Calculated properties

Q: What does r2SCAN give for MnAuSe$_{2}$ in P6$_{3}$/mmc, no. 194 (remark: the magnetic order is undecided)?
A: The net magnetization is 1.00 μB per atom.

Q: What does r2SCAN give for HfZn16 in Cmcm?
A: The heat of formation is -0.07 eV/atom.

Task: estimate the r2SCAN+rVV10 result for ordered Sr$_{0.75}$Ca$_{0.25}$Bi$_{3}$ in Pm, no. 6.
Answer: heat of formation -0.48 eV/atom

Q: What does r2SCAN0 give for α-MgSO$_{4}$?
A: The calculated E$_{g}$ is 9.25 eV.

Experimentally, AgAlSe2 (I-42d) has a band gap of 2.55 eV (chalcopyrite).
Q: What does HSE06 give for chalcopyrite AgAlSe$_{2}$ in I$\bar{4}$2d, no. 122?
A: The calculated E$_{g}$ is 2.35 eV.

Q: What does HSE06 give for Si$_{4}$P$_{2}$S$_{5}$ in P4$_{2}$/mcm, no. 132?
A: The net magnetization is 0.00 μB per atom.

Q: What does r2SCAN+D4 give for a GaGe$_{2}$Si$_{15}$Te$_{2}$(001) slab in C2/m, no. 12?
A: The ionization potential (IP) is 4.62 eV.

Task: estimate the r2SCAN, against HSE06's band edges result for the point defect H$_{i}$ in ordered Hf$_{0.5}$Ti$_{0.5}$O$_{2}$ in P2/c, no. 13.
Answer: donor CTL below the CB minimum 0.86 eV, E$_{A}$ − E$_{V}$ 4.35 eV, depth of the deepest CTL from the closest band edge 0.86 eV and formation energy of H_i⁺ at the VBM relative to H$_{2}$ gas -2.36 eV

Task: estimate the a hybrid's calculation of manganese's light (HSE06 ΔSCF on r2SCAN+U's structure, scaled to measurement) result for Ca$_{2}$Be(SO$_{4}$)F$_{4}$ in Amm2, no. 38.
Answer: luminescence energy of divalent manganese 2.56 eV

Q: What does r2SCAN+rVV10 give for CuV$_{2}$O$_{6}$ in Cmce, no. 64?
A: The B$_{0}$ is 63 GPa.

Q: What does r2SCAN+rVV10 give for CaSiN2 in Pbca?
A: The shear modulus is 88 GPa and the elastic modulus is 221 GPa.

Q: What does r2SCAN give for Ba$_{21}$OSe$_{6}$S$_{8}$F$_{12}$ in P$\bar{3}$1m, no. 162?
A: The shear modulus is 24 GPa.

Q: What does r2SCAN+rVV10 give for K2PbSnI2Cl4 in P21/c?
A: The B$_{0}$ is 17 GPa.

Q: What does QSGW give for CsGaS$_{2}$-mC16?
A: The calculated E$_{g}$ is 5.92 eV.

Task: estimate the r2SCAN+rVV10 result for Ca$_{3}$CdZnAs$_{2}$S$_{2}$ in R3m, no. 160.
Answer: mean atomic volume 22.6 A^3/atom

Q: What does r2SCAN give for a TaGa$_{3}$(10$\bar{1}$1) slab in P6/mmm, no. 191?
A: The work function is 4.42 eV.